Computed values

tetragonal Zn5Se4Te (I-4m2)
functional: GGA-PBE
formation energy: -0.65 eV per atom

orthorhombic In3AlB2N6 (Amm2)
functional: vdW-DF
remark: doubtful: it includes the strain energy of another functional's geometry
formation energy: -0.08 eV per atom

ZrReS3Te (P3m1), -1.2% biaxial strain in the (0001) plane
functional: PBE+D3(BJ)
calculated band gap: 0.00 eV

cubic MoSi (P2_13), under biaxial strain of +2.4% in the (110) plane, other dimensions fixed
functional: GGA-PBE
density of states within about 0.2 eV of the Fermi level: 0.728 states/eV per atom
energy relative to the unstrained cell: 24.33 meV/atom
mean in-plane stress, positive in tension: 10.74 GPa

rutile MoO2 (P42/mnm), at 5 GPa, started as rutile
functional: PET-OMat-S (machine-learned potential)
volume: 11.7 Å³ per atom
experiment: MoO2 (P42/mnm) at ambient pressure: volume 11.02 Å³/atom (diffraction)

cubic MoCo2 (Fd-3m), biaxially strained by +2.4% in the (001) plane
functional: GGA-PBEsol
volume: 12.0 Å³ per atom

cubic ZnCd (Fd-3m)
functional: GGA-PBE
volume: 18.1 Å³ per atom

monoclinic Ga3AlP4 (Cm), under biaxial strain of +3% in the (001) plane, other dimensions fixed
functional: GGA-PBE
mean distance to the nearest neighbour: 2.418 Å
shortest distance from P to its first shell of neighbours: 2.403 Å
longest distance from P to its first shell of neighbours: 2.452 Å